rhombohedral TiMgN2 in R-3m by the RPA on the bulk modulus (on r2SCAN's orbitals) => bulk modulus in the random-phase approximation 208 GPa
Sc3HfN4 in Cmmm by the RPA on the bulk modulus (on r2SCAN's orbitals) => bulk modulus in the random-phase approximation 232 GPa
HfTa3C4 in Pm-3m by the RPA on the bulk modulus (on r2SCAN's orbitals) => bulk modulus in the random-phase approximation 317 GPa
InZr4N3 in P63/mmc by the RPA on the bulk modulus (on r2SCAN's orbitals) => bulk modulus in the random-phase approximation 190 GPa
pyrite-type zinc diselenide by the RPA on the bulk modulus (on r2SCAN's orbitals) => bulk modulus in the random-phase approximation 70.4 GPa
cubic ordered In0.75Ga0.25Sb in P-43m by the RPA on the bulk modulus (on r2SCAN's orbitals) => bulk modulus in the random-phase approximation 19 GPa
hexagonal TaSnS2 in P63/mmc by the RPA on the bulk modulus (on r2SCAN's orbitals) => bulk modulus in the random-phase approximation 84.1 GPa
L10 CuAu in P4/mmm by the RPA on the bulk modulus (on r2SCAN's orbitals) => bulk modulus in the random-phase approximation 158.2 GPa [experiment: CuAu (alloy, Fm-3m): bulk modulus = 163 GPa ((C11+2C12)/3 from measured elastic constants)]
tetragonal Zr2NiN2 in I4/mmm by the RPA on the bulk modulus (on r2SCAN's orbitals) => bulk modulus in the random-phase approximation 236 GPa
hexagonal Ni4CaB in P6/mmm by the RPA on the bulk modulus (on r2SCAN's orbitals) => bulk modulus in the random-phase approximation 142 GPa
tetragonal SnInZr in I41/amd by the RPA on the bulk modulus (on r2SCAN's orbitals) => bulk modulus in the random-phase approximation 92 GPa
orthorhombic In5As3S3 in Pmm2 by the RPA on the bulk modulus (on r2SCAN's orbitals) => bulk modulus in the random-phase approximation 36.7 GPa
tetragonal GaCu2LaGe in P4/nmm by the RPA on the bulk modulus (on r2SCAN's orbitals) => bulk modulus in the random-phase approximation 102 GPa
chalcopyrite silver aluminum ditelluride by the RPA on the bulk modulus (on r2SCAN's orbitals) => bulk modulus in the random-phase approximation 49.6 GPa
monoclinic IrSb2 in P21/c by the RPA on the bulk modulus (on r2SCAN's orbitals) => bulk modulus in the random-phase approximation 124 GPa
cubic Zr6ScN8 in Fm-3m by the RPA on the bulk modulus (on r2SCAN's orbitals) => bulk modulus in the random-phase approximation 241 GPa
FeB-type titanium monosilicide in Pnma by the RPA on the bulk modulus (on r2SCAN's orbitals) => bulk modulus in the random-phase approximation 147 GPa
orthorhombic WTaB2 in Amm2 by the RPA on the bulk modulus (on r2SCAN's orbitals) => bulk modulus in the random-phase approximation 327 GPa [experiment: Ta0.5W0.5B (alloy, Cmcm): bulk modulus = 337 GPa (radial X-ray diffraction in a diamond-anvil cell)]
cubic RhCaH3 in Pm-3m by the RPA on the bulk modulus (on r2SCAN's orbitals) => bulk modulus in the random-phase approximation 112 GPa
monoclinic Sn2Mg2AsP3 in C2 by the RPA on the bulk modulus (on r2SCAN's orbitals) => bulk modulus in the random-phase approximation 65.1 GPa
Nb4N5 in I4/m by the RPA on the bulk modulus (on r2SCAN's orbitals) => bulk modulus in the random-phase approximation 288 GPa
hexagonal Ni3ScSi2 in P6/mmm by the RPA on the bulk modulus (on r2SCAN's orbitals) => bulk modulus in the random-phase approximation 171 GPa
rock-salt columbium carbide in Fm-3m by the RPA on the bulk modulus (on r2SCAN's orbitals) => bulk modulus in the random-phase approximation 311 GPa [experiment: bulk modulus = 311 GPa (NaCl type)]
cubic Cs3OBr in Pm-3m by the RPA on the bulk modulus (on r2SCAN's orbitals) => bulk modulus in the random-phase approximation 18 GPa
La2NCl in R-3m by the RPA on the bulk modulus (on r2SCAN's orbitals) => bulk modulus in the random-phase approximation 81.4 GPa
orthorhombic Ni2Sc2Si3 in Cmcm by the RPA on the bulk modulus (on r2SCAN's orbitals) => bulk modulus in the random-phase approximation 137 GPa
tetragonal strontium molybdate(VI) by the RPA on the bulk modulus (on r2SCAN's orbitals) => bulk modulus in the random-phase approximation 72 GPa [experiment: bulk modulus = 71 GPa (scheelite, powder, 300 K, high-pressure x-ray diffraction)]
delafossite LaCuO2 in R-3m by the RPA on the bulk modulus (on r2SCAN's orbitals) => bulk modulus in the random-phase approximation 108.8 GPa [experiment: bulk modulus = 154 GPa (delafossite, rhombohedral, powder, high-pressure XRD)]
orthorhombic GaNb3Si in Cmmm by the RPA on the bulk modulus (on r2SCAN's orbitals) => bulk modulus in the random-phase approximation 189 GPa
cubic K3OBr in Pm-3m by the RPA on the bulk modulus (on r2SCAN's orbitals) => bulk modulus in the random-phase approximation 23 GPa
tetragonal Co2HfSi2 in I4/mmm by the RPA on the bulk modulus (on r2SCAN's orbitals) => bulk modulus in the random-phase approximation 192 GPa
cubic AlAu2Sc in Fm-3m by the RPA on the bulk modulus (on r2SCAN's orbitals) => bulk modulus in the random-phase approximation 134.1 GPa